First-principles data

compound	symmetry	system	method	remark	result	expt.
HfIr2Ga	I4/mmm, no. 139	-	r²SCAN	-	theoretical density 16.86 g/cm^3; mean NN distance 2.746 Å; a 4.188 Å; unit-cell edge length c 7.106 Å; ⟨d_NN⟩ (Hf site, 12-fold coordination) 2.818 Å	-
InSn3C3N	Pm, no. 6	-	HSE06	-	theoretical density 6.859 g/cm^3; mean NN distance 2.153 Å; a 5.783 Å; b-axis lattice constant 3.551 Å; unit-cell edge length c 6.143 Å; β (conventional cell) 90.10 deg	-
Ir5Tl	Cmmm	-	r²SCAN	-	theoretical density 20.95 g/cm^3; mean NN distance 2.695 Å; a 3.934 Å; b-axis lattice constant 12.01 Å; unit-cell edge length c 3.911 Å; ⟨d_NN⟩ (Ir site, 12-fold coordination) 2.784 Å	-
V2TiO5	Cmcm	-	r²SCAN	-	theoretical density 4.202 g/cm^3; mean NN distance 1.917 Å; a 3.724 Å; b-axis lattice constant 9.958 Å; unit-cell edge length c 9.793 Å; ⟨d_NN⟩ (V site, 6-fold coordination) 2.012 Å	V2TiO5 (berdesinskiite, C2/c): density 4.536 g/cm³ (from X-ray cell)
MgAg2GeS4	I-4, no. 82	-	r²SCAN	-	theoretical density 4.091 g/cm^3; mean NN distance 2.339 Å; a 5.753 Å; unit-cell edge length c 10.81 Å; ⟨d_NN⟩ (S site, 2-fold coordination) 2.337 Å	-
tin dioxide	P21, no. 4	-	PBEsol	-	theoretical density 3.790 g/cm^3; mean NN distance 1.938 Å; a 5.419 Å; unit-cell edge length c 5.735 Å; β (conventional cell) 118.1 deg; ⟨d_NN⟩ (Sn site, 4-fold coordination) 1.946 Å	SnO2 (tetragonal, P42/mnm): density 7 g/cm³
RbIrS2	R-3m, no. 166	-	r²SCAN	-	theoretical density 5.694 g/cm^3; mean NN distance 2.581 Å; a 3.696 Å; unit-cell edge length c 25.27 Å; d_avg (Rb site to first-shell neighbours) 3.087 Å	-
InGa5NP4As	R3, no. 146	-	r²SCAN	-	theoretical density 4.748 g/cm^3; mean NN distance 2.213 Å; a 6.581 Å; unit-cell edge length c 18.92 Å; nearest-neighbor distance averaged over In atoms 2.240 Å; nearest-neighbor distance averaged over Ga atoms 2.130 Å	-
In2AlSb3	Cmc21, no. 36	-	r²SCAN	-	theoretical density 5.199 g/cm^3; mean NN distance 2.725 Å; a 13.58 Å; b-axis lattice constant 7.844 Å; unit-cell edge length c 7.457 Å; d_avg (Sb site to first-shell neighbours) 2.676 Å	-
Au2GeSSe2	Cmc21	-	r²SCAN	-	theoretical density 6.628 g/cm^3; mean NN distance 2.348 Å; b-axis lattice constant 8.250 Å; unit-cell edge length c 5.968 Å; ⟨d_NN⟩ (Au site, 4-fold coordination) 2.717 Å	-
indium nitride	R3m, no. 160	-	r²SCAN	-	theoretical density 6.854 g/cm^3; mean NN distance 2.163 Å; a 3.539 Å; unit-cell edge length c 43.15 Å; ⟨d_NN⟩ (In site, 4-fold coordination) 2.164 Å	InN (hexagonal, P63mc): density 6.89 g/cm³
LiVI3	P63/mmc, no. 194	-	HSE06	not the ground state	theoretical density 3.904 g/cm^3; mean NN distance 3.062 Å; a 7.878 Å; unit-cell edge length c 6.943 Å; ⟨d_NN⟩ (Li site, 12-fold coordination) 4.051 Å	-
NbNi4Ga	P-1	-	r²SCAN	-	theoretical density 9.035 g/cm^3; mean NN distance 2.531 Å; Nb–neighbour distance averaged over the 12 closest atoms 2.589 Å	-
ordered SrGe2Te2.5S0.5	C2/m, no. 12	-	HSE06	-	theoretical density 5.414 g/cm^3; mean NN distance 2.937 Å; a 7.471 Å; b-axis lattice constant 13.21 Å; unit-cell edge length c 7.485 Å; β (conventional cell) 109.4 deg	-
antifluorite distrontium silicide	-	(001) plane strained biaxially by -1.6%	r²SCAN	-	theoretical density 3.122 g/cm^3; mean NN distance 3.275 Å; minimum first-shell distance around Sr 3.275 Å; d_max from Sr to its first coordination shell 3.275 Å; strain along the (001) plane normal 0.550 %	-
ordered Mg0.25Cd0.25Hg0.5Te	I-42m, no. 121	-	r²SCAN	-	theoretical density 6.219 g/cm^3; mean NN distance 2.816 Å; a 6.553 Å; unit-cell edge length c 13.04 Å; ⟨d_NN⟩ (Te site, 4-fold coordination) 2.833 Å	-
LiGaGe	F-43m, no. 216	-	r²SCAN	-	theoretical density 4.705 g/cm^3; mean NN distance 2.577 Å; a 5.951 Å; ⟨d_NN⟩ (Ga site, 4-fold coordination) 2.577 Å	LiGaGe (hexagonal, P63mc): density 4.84 g/cm³ (from lattice constants)
KAuSe	Cmcm, no. 63	-	r²SCAN	-	theoretical density 5.803 g/cm^3; mean NN distance 2.730 Å; a 6.514 Å; b-axis lattice constant 8.125 Å; unit-cell edge length c 6.813 Å; ⟨d_NN⟩ (K site, 13-fold coordination) 3.662 Å	a = 6.494, b = 8.107, c = 6.672 Å (diffraction, on the paper's own axes)
Ti2Ta2Ru	I4/mmm, no. 139	-	r²SCAN	-	theoretical density 11.34 g/cm^3; mean NN distance 2.739 Å; a 3.115 Å; unit-cell edge length c 16.86 Å; ⟨d_NN⟩ (Ta site, 14-fold coordination) 3.013 Å	-
PbMgSnS3	Imm2, no. 44	-	r²SCAN	-	theoretical density 5.313 g/cm^3; mean NN distance 2.701 Å; a 3.935 Å; b-axis lattice constant 5.755 Å; unit-cell edge length c 12.32 Å; ⟨d_NN⟩ (S site, 6-fold coordination) 2.864 Å	-
Hf2VRu	P4/mmm	-	r²SCAN	not the ground state	theoretical density 11.95 g/cm^3; mean NN distance 2.832 Å; a 3.286 Å; unit-cell edge length c 6.548 Å; ⟨d_NN⟩ (V site, 8-fold coordination) 2.863 Å	-
ordered In0.5Al0.25Ga0.25Se	C2, no. 5	-	HSE06	-	theoretical density 4.781 g/cm^3; mean NN distance 2.578 Å; a 10.38 Å; b-axis lattice constant 8.558 Å; unit-cell edge length c 6.215 Å; β (conventional cell) 126.1 deg	-
HgCuSe2	P3m1, no. 156	-	r²SCAN	-	theoretical density 7.210 g/cm^3; mean NN distance 2.459 Å; a 4.035 Å; unit-cell edge length c 13.79 Å; ⟨d_NN⟩ (Cu site, 4-fold coordination) 2.410 Å	-
YNi4Ga	Cmmm, no. 65	-	r²SCAN	-	theoretical density 7.902 g/cm^3; mean NN distance 2.494 Å; a 4.953 Å; b-axis lattice constant 8.399 Å; unit-cell edge length c 3.974 Å; ⟨d_NN⟩ (Ga site, 8-fold coordination) 2.441 Å	-